1. PbSc2GeO6 (R3, no. 146), in the unit cell of PbSc2SnO6: DFT-r2SCAN mean distance to the nearest neighbour 2.028 Å, mean distance from the Ge site to its 6 nearest neighbours 1.957 Å
2. Zr2TaNb5Se12 (P1, no. 1): DFT-r2SCAN electron effective mass 1.13 m_e
3. Ti3Au2Pb (P4/mmm, no. 123): MACE-MPA-0 (machine-learned potential) volume 19 Å³/atom
4. manganese aluminum boride MAB phase, uniaxially strained by -1% along [100]: DFT-PBEsol lowest optical phonon at the zone centre (negative if imaginary) 214.4 cm⁻¹
5. ScGaAl2N4 (P-42m, no. 111), (001) plane strained biaxially by +1.5%: DFT-PBEsol lowest optical phonon at the zone centre (negative if imaginary) 203.7 cm⁻¹, mean lattice thermal conductivity at 300 K 61.64 W/(m K), lattice thermal conductivity across the c axis at 300 K 62.35 W/(m K), lattice thermal conductivity along the c axis at 300 K 60.22 W/(m K), mean lattice thermal conductivity at 300 K with a single isotope of each element 63.02 W/(m K)
6. MoCl3 (R-3c): DFT-PBEsol (remark: not the ground state) lowest optical phonon at the zone centre (negative if imaginary) 102.1 cm⁻¹
7. TiMo3 (Immm): r²SCAN+D3(BJ)-ATM formation energy -0.1 eV/atom
8. RbSrMgIn (F-43m, no. 216): DFT-HSE06 (remark: doubtful: it includes the strain energy of another functional's geometry) formation energy 0.1 eV/atom
9. fergusonite lanthanum niobate: MN12-SX theoretical band gap 5.4 eV [lab value: optical gap = 4.35 eV (from a fit that allows for excitons, at an unstated temperature, by diffuse reflectance, on a powder)]
10. WSTe (P-3m1, no. 164), (0001) plane strained biaxially by +0.8%: B1WC theoretical band gap 0.9 eV
11. TaAu (Cmcm, no. 63): DFT-PBEsol theoretical band gap 0.0 eV
12. Sr2Cu2SiGe (P-6m2, no. 187): DFT-r2SCAN theoretical band gap 0.0 eV